compound	space group	system	measured	functional	remark	result
B1 sodium bromide	-	(001)-plane biaxial strain: -2.4%	unstrained NaBr (Fm-3m): volume 26.65 Å³/atom (305 K, diffraction)	PBE+D3(BJ)	-	atomic volume 24.6 Å^3/atom
MgCd2ZnS4	Cm	-	-	r2SCAN	-	atomic volume 23.2 Å^3/atom
CdInGaS4	P222	-	-	MACE-MPA-0 (machine-learned potential)	-	incompressibility 36 GPa
SiCl3	C2/m	[010]–[100] shear strain: +2.25%	-	HSE06@PBE	-	computed smallest valence-to-conduction band gap at the same k-point 6.204 eV
NaMgNdHg	F-43m	+2% uniaxial deformation along [001], cell otherwise fixed	-	PBEsol	not the ground state	computed energy gap 0.00 eV
ordered GaP0.5Sb0.5	R3m	(0001)-plane biaxial strain: -1%	-	revTPSS	-	atomic volume 24.1 Å^3/atom
Sr3HfRuO7	I4mm	-	-	MACE-MPA-0 (machine-learned potential)	without LO-TO splitting	ω_max(Γ) 649 cm-1
Ge5Si3	P3m1	-	-	LDA	-	computed smallest valence-to-conduction band gap at the same k-point 0.206 eV
HfSnO4	R-3m	-	-	PBE	doubtful: it includes the strain energy of another functional's geometry	formation energy -2.36 eV per atom
AlInPSb	Pmm2	-	-	HSEsol	-	computed energy gap 0.87 eV
Pb2Se2VO8Cl	P21	[010]–[100] shear strain: +0.75%	-	r2SCAN	-	directional harmonic mean hole mass ⟨1/mh*⟩⁻¹ 3.607 m_0; total energy per atom referenced to zero strain 0.096 meV per atom; shear stress σs 0.230 GPa
SnGe4SiN8	R3m	-	-	PBE	-	directional harmonic mean hole mass ⟨1/mh*⟩⁻¹ 0.835 m_0